DFT results

## Cl5Mn4N in No. 21
r2SCAN+U+rVV10 results
volume: 22.4 Å^3/atom

## CuLi4O4Zn in No. 25
r²SCAN results
largest atom-resolved magnetic moment: 0.64 μ_B
saturation magnetisation μ_0M_s: 0.00 T
energy gain of the FM state over the most stable alternative spin configuration: -2 meV per magnetic atom

## Bi2EuS4 in No. 166
r²SCAN results
volume: 27.0 Å^3/atom

## SnSe (tin selenide) in No. 107
r2SCAN+rVV10 results
net magnetization: 0.00 μB per atom

## Fe2K2MoO5 in No. 5
r2SCAN+U results
theoretical density: 4.86 g/cm3
energy above the lowest-energy combination of other phases: 197 meV atom⁻¹

## SbYZr in No. 139
r2SCAN+rVV10 results
remark: the magnetic order is undecided
largest atom-resolved magnetic moment: 0.08 μ_B
saturation magnetisation μ_0M_s: 0.05 T
abs(P(EF)): 21 %
energy gain of the FM state over the most stable alternative spin configuration: 0.0 meV per magnetic atom

## Cs2IrO3 in Immm
r²SCAN results
remark: the magnetic order is undecided
net magnetization: 0.28 μB per atom

## Bi4PbRbTi3 in No. 191, without spin polarization
r²SCAN results
formation energy: -0.33 eV/atom

## Ba3K2Se6 in No. 25
HSE results
calculated Eg (direct): 2.03 eV

## In2Te3 (indium(III) telluride) in No. 9
r2SCAN+rVV10 results
theoretical density: 5.63 g/cm3
energy above the lowest-energy combination of other phases: 7 meV atom⁻¹
atomization energy per atom: 2.97 eV/atom
experimental value: In2Te3 (F-43m): density = 5.8 g/cm³, cohesive energy = 2.72 eV per atom (heats of formation)

## Na2TeO4 (sodium tellurate) in No. 74
HSE results
formation energy: -1.20 eV/atom
experimental value: Na2TeO4 (phase not stated): formation enthalpy = -313 kcal/mol (298 K)

## VBO3 in P-1
GGA-PBE results
volume: 8.1 Å^3/atom
experimental value: VBO3 (R-3c): volume = 8.64 Å³/atom (diffraction)